First-principles data

Compound  Space group  System  Method  Remark  Result  experimental value
KRbCa2AsSb  #99  -  r2SCAN  -  volume 37.2 Å3/atom  -
TiTaWCu  #216  -  HSE06  -  C44 73.71 GPa; polycrystalline Poisson's ratio ν (Hill average) 0.357; aggregate compressional wave velocity VP 4.694 km s⁻¹; shear sound speed (polycrystalline) 2.215 km s⁻¹; Debye temperature from elastic constants 296.8 K  -
Ca3AuN  #221  +1.2% [001] uniaxial strain  PBEsol  without LO-TO splitting  top zone-centre optical mode 334 cm^-1  -
ordered Ba0.25Sr1.75Au  #156  -  SevenNet-l3i5 (machine-learned potential)  -  Voigt–Reuss–Hill shear modulus 8.27 GPa; VRH-averaged elastic modulus E 22.08 GPa; highest zone-center phonon frequency of the computed cell 109.1 cm^-1; E_mix (ref. Ba2Au and Sr2Au, both P-3m1) 4.055 meV per atom; polycrystalline Poisson's ratio ν (Hill average) 0.335; aggregate compressional wave velocity VP 2.661 km s⁻¹  -
GaAl3As3Bi  #160  -  DD-PBE0  -  calculated smallest direct gap 0.695 eV  -
FrCsAgInCl6  #216  -  HISS  doubtful: it includes the strain energy of another functional's geometry  E_mix (ref. Fr2AgInCl6 and Cs2AgInCl6, both Fm-3m) 0.126 meV per atom  -
Sr2GeTe2F2  P-4m2  -  LC-ωPBE  -  volume 25.9 Å3/atom  -
Tl2CdZnF6  #123  (001) plane strained biaxially by +1.2%  r2SCAN  -  lattice parameter a 4.351 Å; c 8.381 Å; density 7.331 g/cc; nearest-neighbor distance averaged over all atoms 2.254 Å; smallest first-neighbour distance of fluorine 1.928 Å; d_max from F to its first coordination shell 2.176 Å  -
Ba4SrAu2S7O  #8  -  r2SCAN  -  lowest optical phonon frequency at Γ (imaginary shown as negative) 33.69 cm^-1  -
LiTiRhSi  F-43m  -  PBEsol  -  heat of formation -0.83 eV atom⁻¹  -
La2AgGa3  #156  -  r2SCAN  -  volume 24.0 Å3/atom  -
wurtzite-derived Mg2PN3  -  -  PBEsol  -  average ε∞ 4.297; n_avg (long-wavelength limit, mean over directions) 2.073  -
stannite-type Cu2ZnSiTe4  -  (100) biaxial strain, ε∥ = +2.4%, ε⊥ = 0  HSE06  -  calculated E_gap 1.00 eV  unstrained Cu2ZnSiTe4 (stannite, I-42m): band gap = 1.47 eV (300 K, direct)
Ta2TiMo9  #71  -  r2SCAN  -  volume 16.0 Å3/atom  -
W4Se5STe2  #1  -  HSE06+D3(BJ)  -  heat of formation -0.53 eV atom⁻¹  -
Cs2SnBrI3  #71  -  PBEsol  -  shear sound speed (polycrystalline) 1.113 km s⁻¹; Debye temperature from elastic constants 102.7 K  -
VAg  #51  -  HSE06  -  calculated E_gap 0.00 eV  -
RuPtO4  Cmmm  +2.4% biaxial strain in the (001) plane, other dimensions held  PBEsol  -  lowest optical phonon frequency at Γ (imaginary shown as negative) 108.7 cm^-1  -
YFe2SiGe  I4mm  -  r2SCAN  doubtful: it relaxed to a cell whose proportions differ from the given one's by over 8%  net magnetic moment μ 1.02 μB/atom  -
Sr3SeTe2  P-3m1  -  MS0  -  hole effective mass (harmonic mean over directions) 0.451 mₑ  -
Ti2FeIr2PdAl2  #115  -  LAK  -  net magnetic moment μ 0.11 μB/atom  -
α-zirconium monosilicide  -  -  PBEsol  -  heat of formation -1.03 eV atom⁻¹  formation enthalpy = -35 kcal/mol (B27 orthorhombic)
In2Al2As3Sb  #160  +3% uniaxial deformation along [1-100], cell otherwise fixed  HISS  -  calculated smallest direct gap 0.476 eV; ΔE vs. the undeformed cell 8.719 meV per atom; σ_uniaxial (tensile > 0) 3.466 GPa  -
Mg2Bi2S4BrCl  #8  -  r2SCAN  -  hole effective mass (harmonic mean over directions) 1.278 mₑ  -
InAlPSb  #160  +1.2% [1-100] uniaxial strain  r2SCAN  -  volume 27.6 Å3/atom  -
LaNi4Al  #65  -  LDA  -  volume 13.9 Å3/atom  -
A15 triniobium germanide  -  -1.5% [110] uniaxial strain  r2SCAN  -  volume 17.0 Å3/atom  unstrained Nb3Ge (Pm-3n): volume = 17.25 Å³/atom (diffraction)
ordered HgS0.25Te0.75  #12  -  PBEsol  -  ⟨dNN⟩ (Hg site, 6-fold coordination) 2.944 Å  -
BaMn2Bi2  #164  -  HSE06  not the ground state  volume 33.4 Å3/atom  -
InAl4P2As3  R3m  -  PBEsol  -  heat of formation -0.41 eV atom⁻¹  -
Ga5AlAs6  C222  -  PBEsol  doubtful  average ε∞ 13.11; average lattice thermal conductivity at 300 K 26.37 W/mK; average lattice thermal conductivity of the isotopically pure crystal at 300 K 26.72 W/mK; n_avg (long-wavelength limit, mean over directions) 3.620  -
Ni5Sb  #65  -  PBEsol  -  calculated E_gap 0.00 eV  -